Task: estimate the r2SCAN+U result for triclinic V2O3 (vanadium sesquioxide) (space group P-1).
Answer: bandgap pressure coefficient αP -12.9 meV/GPa, calculated bandgap volume deformation potential αV 2.45 eV, calculated slope of the minimum direct gap vs. ln(V/V0) 2.50 eV, d ln M/d ln V 0.36 and bulk modulus 190 GPa
Experimentally, V2O3 (R-3c) has a bulk modulus of 175 GPa (powder, X-ray diffraction under hydrostatic compression).

Task: estimate the DFT-r2SCAN result for Zn2In2F7 (space group C2/m).
Answer: elastic tensor component C11 90.1 GPa, elastic tensor component C12 59.5 GPa, elastic tensor component C13 49.2 GPa, elastic tensor component C22 113 GPa, elastic tensor component C23 37.9 GPa and elastic tensor component C33 99.5 GPa

Q: What does DFT-r2SCAN give for triclinic Sr6Bi2O11 (space group P1)?
A: The electron effective mass m* is 0.68 m_0.

Task: estimate the DFT-r2SCAN result for trigonal Rb2W3O9(TeO3) (space group P31c).
Answer: bandgap pressure coefficient αP -24.3 meV/GPa, calculated bandgap volume deformation potential αV 1.14 eV, calculated slope of the minimum direct gap vs. ln(V/V0) 1.10 eV and bulk modulus 47.0 GPa

Task: estimate the DFT-r2SCAN result for monoclinic Ca6NiAg2 (space group P2_1/c).
Answer: Ca 3d PDOS at EF (states/eV/Ca atom) 0.41, Ni 3d PDOS at EF (states/eV/Ni atom) 0.15 and Ag 4d PDOS at EF (states/eV/Ag atom) 0.019

Q: What does r2SCAN+rVV10 give for monoclinic CsCaAsS4 (space group P2_1/m)?
A: The Bader volume averaged over Cs sites is 38.0 Å^3, the Bader volume averaged over Ca sites is 13.9 Å^3, the Bader volume averaged over As sites is 13.6 Å^3 and the Bader volume averaged over S sites is 32.3 Å^3.

Task: estimate the DFT-r2SCAN result for Chevrel phase HoMo6S8.
Answer: elastic tensor component C11 134 GPa, elastic tensor component C12 55.3 GPa, elastic tensor component C13 72.1 GPa, elastic tensor component C33 254 GPa, elastic tensor component C44 58.2 GPa and elastic tensor component C14 18.7 GPa

Q: What does DFT-r2SCAN give for orthorhombic La6MgZn5 (space group Immm)?
A: The nearest-neighbour La–Zn distance is 3.20 Å and the nearest-neighbour La–Mg distance is 3.35 Å.